DFT results

Y2CoRu3P4 [C222], -1% biaxial strain in the (001) plane by DFT-PBEsol -> volume per atom 15 Å^3/atom
V3HfC2N2 [P3m1] by MACE-MPA-0 (machine-learned potential) -> volume per atom 10 Å^3/atom
PdMo8 [I4/mmm] by DFT (r2SCAN) -> volume per atom 16 Å^3/atom
MgBiSbF12 [P1] by r2SCAN+D3(BJ) -> volume per atom 13 Å^3/atom
ordered ZnS0.25Se0.75 [I-42m], uniaxially strained by +1% along [001] by r2SCAN+rVV10+SOC -> volume per atom 22 Å^3/atom
AlB2-type MgB2 [P6/mmm] by LAK -> volume per atom 9 Å^3/atom [experimental value: volume 9.68 Å³/atom (diffraction)]
InZr2N [R-3m] by DFT-PBEsol -> volume per atom 17 Å^3/atom
ordered Mg0.4Hg0.2Zn0.4S [I-4m2], pressurized to 1.5 GPa by MACE-MPA-0 (machine-learned potential) -> volume per atom 22 Å^3/atom
ordered Ba0.5Ca0.5Ge2O5 [P1] by SevenNet-l3i5+D3(BJ) (machine-learned potential) -> volume per atom 12 Å^3/atom
TaZr2HfN4 [P3m1] by DFT-PBEsol -> volume per atom 11 Å^3/atom
Co2ZrLaSi2 [P-3m1], biaxially strained by -2% in the (0001) plane by SevenNet-l3i5 (machine-learned potential) -> volume per atom 17 Å^3/atom
trigonal Se [P3121], biaxially strained by +4.5% in the (0001) plane by DFT (LDA) (remark: doubtful: it relaxed to a cell whose proportions differ from the given one's by over 8%) -> volume per atom 24 Å^3/atom [experimental value: unstrained Se (P3121): volume 27.26 Å³/atom (diffraction)]
NbSi5C6 [P3m1] by DFT (r2SCAN) -> volume per atom 11 Å^3/atom
TaV2TiC4 [R3m] by DFT-PBEsol -> volume per atom 10 Å^3/atom
BeCd3S2Se2 [R3m] by r2SCAN+D3(BJ)-ATM -> volume per atom 24 Å^3/atom
Al2Ga3AsN2P2 [Cm] by DFT-PBEsol -> volume per atom 16 Å^3/atom
MoAl [Cmcm] by HISS -> volume per atom 15 Å^3/atom
cadmoselite (CdSe), pressurized to 4 GPa by DFT-PBEsol -> volume per atom 26 Å^3/atom [experimental value: CdSe (P63mc) at ambient pressure: volume 28.05 Å³/atom (diffraction)]
SC16 GaAs by r2SCAN50 -> volume per atom 20 Å^3/atom [experimental value: GaAs (F-43m): volume 22.59 Å³/atom (diffraction)]
Co3N [P-6m2] by DFT-PBEsol -> volume per atom 9 Å^3/atom
Cu4PtCoSc6 [C2/m] by hybrid DFT (HSE06) -> volume per atom 17 Å^3/atom
ordered Mg0.2Cd0.8Se [I-4m2] by DFT-PBEsol -> volume per atom 28 Å^3/atom
WSSe [R3m] by r2SCAN+D3(BJ) -> volume per atom 19 Å^3/atom
Cd2MgSeSTe [Cm] by DFT (r2SCAN) -> volume per atom 29 Å^3/atom
GaAl3As2BiSb [Cm] by PBEsol+D3(BJ) -> volume per atom 26 Å^3/atom
Al3LuO6 [R3] by DFT-PBEsol -> volume per atom 10 Å^3/atom
Ca4TeSI2 [P2/m] by PET-OMat-S (machine-learned potential) -> volume per atom 31 Å^3/atom
TaCrSrBaO6 [F-43m] by TM (remark: not the ground state) -> volume per atom 13 Å^3/atom
Mg3SiO [Pm-3m] by DFT (r2SCAN) -> volume per atom 15 Å^3/atom
ordered Cd0.75Mg0.25S0.25Te0.75 [P3m1] by PET-MAD-S 1.6+D3(BJ) (machine-learned potential) -> volume per atom 32 Å^3/atom
PtS2 [P63mc] by DFT (LDA) -> volume per atom 18 Å^3/atom [experimental value: PtS2 (P-3m1): volume 18.26 Å³/atom (diffraction)]
Sn2ZnO5 [Cmcm] by DFT-PBEsol -> volume per atom 13 Å^3/atom